Calculated properties

## MgNiCm2O6 in R-3
r2SCAN+U results
hole mass (in the ab plane): 2.9 m_e
hole mass (along c): 4.5 m_e

## Ba2CaCr2F14 in P2/c
r2SCAN+U results
energy above hull: 83 meV/atom
density: 3.99 g/cm³

## Sn5La4Ge2 in P2/m, monoclinic, 119Sn Mössbauer resonance
r2SCAN results
mean isomer shift against CaSnO3 or SnO2: 2.22 mm/s

## C15H11Cl2NOS in P-1, triclinic
r2SCAN+rVV10 results
distance to the next valence band: 0.00 eV

## SnIn2Se5 in P1, triclinic
r2SCAN+SOC results
valence spin splitting: 20 meV
valence spin splitting coefficient α: 0.25 eV Å
conduction spin splitting: 0.00 meV
conduction spin splitting coefficient α: 0.12 eV Å

## La2MgCu2 in P4/mbm
r2SCAN results
field gradient Vzz (La): 4.79 ×10²¹ V/m²
field gradient's asymmetry (La): 0.24
quadrupole coupling size (La): 23.9 MHz
highest NQR line (La): 5.09 MHz
field gradient Vzz (Mg): 0.65 ×10²¹ V/m²
field gradient's asymmetry (Mg): 0.00

## lead feldspar (Al2PbSi2O8) in C2/c, monoclinic
r2SCAN+SOC results
valence spin splitting: 0.00 meV
valence spin splitting coefficient α: 0.00 eV Å
conduction spin splitting: 0.00 meV
conduction spin splitting coefficient α: 0.00 eV Å

## Fe2Ti4Si5 in Ibam, orthorhombic
r2SCAN results
mean Bader charge (Ti): 1.22 e
mean Bader charge (Fe): 0.02 e
mean Bader charge (Si): -0.98 e

## BaLi2GeSe2S2 in C2, monoclinic
r2SCAN shifted to the HSE06 gap results
calculated onset above band gap: 1.06 eV
onset of direct absorption at 10 per μm: 4.16 eV
direct absorption at 589 nm: 0.00 per μm
efficiency of an ideal solar cell 0.5 μm thick by direct absorption: 1.0 %

## Cs3As2Cl9 in P-3m1, trigonal
HSE06 results
calculated least direct gap: 3.20 eV
calculated band gap with spin-orbit coupling: 3.18 eV

## Y5Si2Te2 in Cmce, orthorhombic
r2SCAN+rVV10 results
energy of formation: -1.17 eV/atom

## C20H20O6 in P-1, triclinic
r2SCAN+rVV10 results
volume: 9.0 Å³/atom
experimental value: volume 9.52 Å³/atom (100 K, diffraction)

## tsumoite (BiTe)
r2SCAN+rVV10 results
states at the Fermi level per eV per atom of its element (Bi 6s): 0.001
states at the Fermi level per eV per atom of its element (Bi 6p): 0.029
states at the Fermi level per eV per atom of its element (Te 5s): 0.004
states at the Fermi level per eV per atom of its element (Te 5p): 0.006

## Pm2TeS2 in P-3m1, trigonal
HSE06 results
remark: 4f levels left out
calculated band gap: 2.36 eV

## Au2Co3Ta2 in R-3m, rhombohedral
r2SCAN results
energy of formation: -0.06 eV/atom

## PdCuF5 in Immm, orthorhombic
r2SCAN results
nearest neighbours (Cu–F): 1.81 Å
nearest neighbours (Pd–F): 1.95 Å

## Ga2NiSm in Cmmm, orthorhombic
r2SCAN results
mean Bader basin volume (Sm): 19.1 Å³
mean Bader basin volume (Ni): 15.7 Å³
mean Bader basin volume (Ga): 19.4 Å³

## ZnRhZr2 in Amm2, orthorhombic
r2SCAN results
unscreened plasma energy of free electrons: 2.78 eV
least unscreened plasma energy over polarisations: 1.69 eV
lowest plasmon: 14.79 eV
plasmonic quality −ε1/ε2 at 633 nm: 0.20
sunlight absorbed by an opaque piece: 40 %
daylight through a 10 nm film: 25 %

## Pd8Bi2As in P4/mmm
r2SCAN results
energy of formation: -0.29 eV/atom

## Sr2Co4GaSi3 in P4mm
r2SCAN results
resistivity times mean free path along worst axis: 22.7 ×10⁻¹⁶ Ω m²

## Cu2CdSn3S8 in R-3m
r2SCAN results
energy of formation: -0.52 eV/atom

## Pd7Al2Sn in I4/mmm
r2SCAN results
electrons per atom (filled shells, Pd 4d): 9.4
band centre from the Fermi level (filled shells, Pd 4d): -3.03 eV
electrons per atom (filled shells, Al 3p): 2.0
band centre from the Fermi level (filled shells, Al 3p): -3.41 eV
electrons per atom (filled shells, Sn 5s): 1.4
band centre from the Fermi level (filled shells, Sn 5s): -7.81 eV

## V4SiC2S in P-6m2, hexagonal
r2SCAN results
permittivity at 633 nm (ε1): -4.3
permittivity at 633 nm (ε2): 19

## CoV in Pm-3m, cubic
r2SCAN results
permittivity at 633 nm (ε1): 20
permittivity at 633 nm (ε2): 31